According to r²SCAN, HgZn2MgSTe3 (Pm) has a heat of formation of -0.64 eV per atom.

At the PET-OMat-S (machine-learned potential) level, AlZnNi4Ti2 (P-3m1) (uniaxial [1-100] strain of -1.2%) shows a volume per atom of 13.2 Å³ per atom.

According to r2SCAN+SOC, RuSrTeO6 (P312) (-2.25% biaxial strain parallel to (0001)) has a net magnetization of 0.22 μB/atom.

According to PBEsol+DMFT, Pd5ScSb (P4/mmm) has a maximum dynamically screened moment of a d shell in the paramagnetic state of 0.018 μB, a highest instantaneous on-site magnetic moment of the d electrons of 0.673 μB and a mass enhancement m*/m of 1.015.

At the GGA-PBEsol level, YbCd2P2 (P-3m1) shows a heat of formation of -0.59 eV per atom.

According to rev-vdW-DF2, CrF6 (R-3) (remark: doubtful: two programs disagree under rev-vdW-DF2) has a volume per atom of 12.7 Å³ per atom.

According to r²SCAN, V3Nb5 (P4/mmm) (on the lattice of V3Mo5) (remark: doubtful: two programs disagree under PBEsol) has a reflectivity R(λ = 589 nm) of 62.04 %, a 589 nm refractive index of 3.168 and an optical constant k at λ = 589 nm of 4.001.

At the MACE-MPA-0 (machine-learned potential) level, spinel Ni2GeO4 (uniaxial [110] strain of +1.5%) shows a strain energy of 1.652 meV/atom and a stress along the uniaxial loading direction (positive for tension) of 3.438 GPa.

At the GFN1-xTB (tight binding) level, NiIr8 (I4/mmm) (uniaxial [100] strain of -0.75%) shows a strain energy of 0.594 meV/atom and a stress along the uniaxial loading direction (positive for tension) of -1.756 GPa.

According to GFN1-xTB (tight binding), MgBe4Te5 (I-4m2) has a lowest ω_opt(Γ) (< 0 if imaginary) of 63.02 cm-1.

According to HSEsol, Ni2TiW5 (P-4m2) has a volume per atom of 14.2 Å³ per atom.

According to LDA, Al3B3N5P (Cm) has a calculated electronic band gap of 0.99 eV.

At the rev-vdW-DF2 level, HfSTe (R-3m) (P = 6 GPa) shows a volume per atom of 23.1 Å³ per atom.

According to GAM, Al2NiFe (P4/mmm) has a heat of formation of -0.39 eV per atom. In experiments on AlFe0.5Ni0.5 (alloy, Pm-3m), the formation enthalpy is -89 kJ/mol (high-temperature direct synthesis calorimetry).

At the r²SCAN level, Nb2V3Mo (R-3m) shows a volume per atom of 15.6 Å³ per atom.

According to PET-OMat-S (machine-learned potential), Co2Y2LaB2O3 (I4/mmm) (-0.5% biaxial strain parallel to (001)) has a strain energy of 0.536 meV/atom and a mean biaxial stress (tension positive) of -1.364 GPa.

According to r²SCAN, PtTi4Al5 (P4/m) (+1.2% uniaxial strain along [001]) has a mean strain normal to the load axis of -0.468 %.

At the r²SCAN level, RhNiF6 (R-3) (with the lattice vectors of GeRhF6) shows a net magnetization of 0.38 μB/atom.

At the MACE-MPA-0 (machine-learned potential) level, SrIr2O6 (P-31m) (+2.25% uniaxial strain along [0001], other dimensions held) shows a strain energy of 1.806 meV/atom and a stress along the uniaxial loading direction (positive for tension) of 1.738 GPa.

At the LDA level, HfSnPtTe6 (P3m1) (remark: doubtful: it includes the strain energy of another functional's geometry) shows a heat of formation of -0.42 eV per atom.

According to WC, Au2Ca (P6/mmm) (remark: doubtful: it includes the strain energy of another functional's geometry) has a heat of formation of -0.68 eV per atom.

According to PET-MAD-S 1.6 (machine-learned potential), X2-Y2SiO5 (C2/c) (+1.5% biaxial strain parallel to (010)) has a volume per atom of 13.7 Å³ per atom. Experimentally, unstrained Y2SiO5 (C2/c) has a volume of 13.83 Å³/atom (diffraction).

At the r²SCAN level, WGaInO6 (P-31c) shows an electron effective mass m* of 1.43 mₑ.

According to revM11, C2H6Cl5SeTa (Cmc2_1) has a calculated lowest direct bandgap of 8.623 eV.